Simulation summary

Li2Ba2ThS5 [C2/m], (100) surface, 12.0 Å film / HSE06 / EA 2.48 eV
PtS2Cl2 [C2/m, No. 12], 2D sheet, 2 layers / vdW-DF2 / EA 6.34 eV
Ga3N2P [Cmc2_1, No. 36], (110) surface plane, 10.2 Å film / PBEsol+D3 / EA 3.99 eV
FeSeS [P2_1/c, No. 14], (010) surface plane, 13.8 Å film / r2SCAN / EA 4.74 eV
CdTe [P4_2/mnm, No. 136], (101) surface plane, 11.9 Å film / PBEsol / EA 3.91 eV [lab value: CdTe (F-43m): electron affinity = 4.28 eV]
InAl2P3 [Cc, No. 9], (010) surface plane, 11.9 Å film / WC / EA 4.12 eV
Mg2Ga2S2Se3 [P-3m1], sheet, 2 layers / LDA / EA 4.45 eV
Y3Sc2AlN6 [C2/m], (010) surface, 9.8 Å film / HSE06 / EA 1.57 eV
orthorhombic-I HfO2, (010) surface plane, 10.0 Å film / N12 / EA 3.13 eV [lab value: HfO2 (phase not stated): electron affinity = 2.5 eV]
NaLiZnSe2 [C2/m, No. 12], (010) surface plane, 8.1 Å film / HISS / EA 2.64 eV
B4P2AsSb [Cm, No. 8], (010) surface plane, 5.0 Å film / HSE03 / EA 5.25 eV
RbO4Br [Pnma, No. 62], (100) surface plane, 4.7 Å film / PBEsol+D3(BJ) / EA 3.35 eV